Calculated properties

[PBE0@PBE] CdZnIn4O8 (F-43m): calculated energy gap = 3.3 eV
[GW (G0W0 from LDA)] HfPtS₄ (P2/m, #10), ε_biax = +1.6% in the (001) plane, all other strains zero: calculated minimum vertical band gap = 1.573 eV
[LDA] ordered Si₀.₂₅Ge₀.₇₅C (P4̄3m, #215), -3% (111) biaxial strain: average volume per atom = 11 Å3/atom
[MACE-MPA-0+D3(BJ) (machine-learned potential)] ordered MoS₁.₅Se₀.₅ (R3m, #160), -1% (0001) biaxial strain: average volume per atom = 18 Å3/atom
[r2SCAN] In₃Sn (Cmmm, #65): density of states within about 0.2 eV of the Fermi energy = 0.421 states/eV per atom, mean Fermi velocity ⟨vF⟩ = 10.69 10⁵ m/s
[PBEsol] β-manganese dioxide (remark: not the ground state): volumetric mass density = 5.242 g/cm^3, mean nearest-neighbour distance = 1.871 Å, lattice constant a = 4.400 Å, c-axis length = 2.845 Å, mean distance between the manganese site and the 6 closest atoms = 1.879 Å; vs experimental value: density 5.04 g/cm³ (polianite), a = 4.398 Å (rutile (β), 298 K)
[PBEsol] LuScAl₂O₆ (P2₁/c, #14): average volume per atom = 11 Å3/atom
[PBEsol] TaRuNiCo (Pmmm, #47): magnetization M = 0.2 μ_B/atom
[MACE-MPA-0 (machine-learned potential)] YSc2In2N5 (R3m): enthalpy of formation = -1.0 eV/atom
[GW (G0W0 from LDA)] ordered W₀.₅Mo₀.₅S₂ (P6̄m2, #187), ε_[0001] = +1.2%, uniaxial: calculated energy gap = 1.3 eV; vs experimental value: unstrained W0.5Mo0.5S2 (alloy, P63/mmc): band gap 1.4 eV (photoluminescence at ambient conditions)
[LDA] Ga₄N₂PAs (P3m1, #156), ε_[0001] = +1.5%, uniaxial: density of states within about 0.2 eV of the Fermi energy = 0.080 states/eV per atom, strain energy Es = 2.336 meV/atom, σ (uniaxial, tension positive) = 2.986 GPa
[r2SCAN] NbAlMo (P3m1, #156): average volume per atom = 16 Å3/atom
[PBE+U] Co₂CrVO₆ (C2, #5): magnetization M = 0.0 μ_B/atom
[r2SCAN] BaHfO₂S (P4/mmm, #123): enthalpy of formation = -3.1 eV/atom
[rigid-ion Morse (force field)] orthorhombic tridymite (silica) (C222₁, #20): average volume per atom = 15 Å3/atom; vs experimental value: volume 15.08 Å³/atom (diffraction)
[PET-OMAD-S (machine-learned potential)] ordered Ta₀.₅Nb₀.₅P (P6̄m2, #187), pressurized to 16 GPa (remark: without LO-TO splitting): maximum zone-center phonon frequency (no LO-TO splitting) = 448 cm^-1